Calculated properties

[r2SCAN] tetragonal Rh2FeAl (space group P4/mmm): CIELAB lightness L* = 80, CIE 1976 a* coordinate = 0.00, CIELAB b* = 1, chroma (C*_ab) = 1
[r2SCAN + spin-orbit coupling] cubic Ra2Sn (space group Fm-3m): magnitude of the valence-band spin splitting = 0.00 meV, valence-band spin-splitting constant = 0.00 eV Å, conduction band spin-splitting energy = 0.00 meV, coefficient α of the linear-in-k spin splitting in the conduction band = 0.00 eV Å
[r2SCAN] orthorhombic Ba3Pd2Sn3 (space group Cmcm): CIELAB lightness L* = 73, CIE 1976 a* coordinate = 2, CIELAB b* = 0.00, chroma (C*_ab) = 2
[r2SCAN] Li3BiO3 (space group P-1): volume = 12.4 Å³/atom; vs experiment: volume 12.51 Å³/atom (diffraction)